With r²SCAN, we obtain for CoErB₄ (Pbam) a volume of 9.3 Å³ per atom.
Calculations on AlAsO4 (Cmmm) with r²SCAN yield a volume of 8.9 Å³ per atom. Measurements on AlAsO4 (P3121) find a volume of 13.68 Å³/atom (diffraction).
With r2SCAN+rVV10, we obtain for HgGa2Te2 (P-3m1) a volume of 31.5 Å³ per atom.
Calculations on Hg2Be3Se3 (Pmm2) with r2SCAN+rVV10 yield a volume of 20.4 Å³ per atom.
With r²SCAN, we obtain for GaMg (P4₂/mnm) a volume of 21.7 Å³ per atom. In the lab, GaMg (I41/a) shows a volume of 19.16 Å³/atom (diffraction).
Calculations on Ti₃GeO₈ (C222) with HSE yield a volume of 11.1 Å³ per atom.
Calculations on ZnPt₂Ba₂ (I4/mmm) with r²SCAN yield a volume of 29.0 Å³ per atom.
With r²SCAN, we obtain for Sr21La6O26 (P1) a volume of 17.6 Å³ per atom.
Calculations on ZnNbTi₂B₄ (P6̄m2) with r²SCAN yield a volume of 10.9 Å³ per atom.
Calculations on Cu2IrO5 (C2/c) with r²SCAN yield a volume of 10.3 Å³ per atom.
Calculations on VCuCs₂O₅ (P2₁/m) with r2SCAN+U yield a volume of 20.2 Å³ per atom.
With r2SCAN+rVV10, we obtain for Po₃Se₄ (P2/c) a volume of 29.5 Å³ per atom.
With r²SCAN, we obtain for BiSrO₂I (Cmcm) a volume of 23.3 Å³ per atom. As measured, it has a volume of 22.80 Å³/atom (diffraction).
With r²SCAN, we obtain for GaIn₂NaF₆ (Fm3̄m) a volume of 14.8 Å³ per atom.
Calculations on Mo₃O₇F₂ (C2) with r²SCAN yield a volume of 14.0 Å³ per atom.
With r²SCAN, we obtain for V₃CuO₈ (P1̄) a volume of 12.6 Å³ per atom.
With r²SCAN, we obtain for BaNb₂O₆ (barium metaniobate) (Cm) a volume of 14.5 Å³ per atom. Experimentally, BaNb2O6 (P21/c) has a volume of 13.86 Å³/atom (diffraction).
With r²SCAN, we obtain for Mn₄AsTe₂ (I4/mmm) a volume of 24.7 Å³ per atom.
Calculations on AcI₂ (I4/mmm) with rev-vdW-DF2 yield a volume of 38.0 Å³ per atom.
Calculations on Li4CuZnSi2 (P-6m2) with r²SCAN yield a volume of 15.2 Å³ per atom.
With r²SCAN, we obtain for SnIn₂HgMg₂Ge₂P₈ (P4̄) a volume of 23.8 Å³ per atom.
Calculations on AlInCu₂Se₄ (I4̄) with r²SCAN yield a volume of 23.1 Å³ per atom.
Calculations on AtI (Cmc21) with r2SCAN+D4 yield a volume of 49.8 Å³ per atom.
Calculations on BiAuNa₂ (Cmcm) with r2SCAN+rVV10 yield a volume of 26.0 Å³ per atom.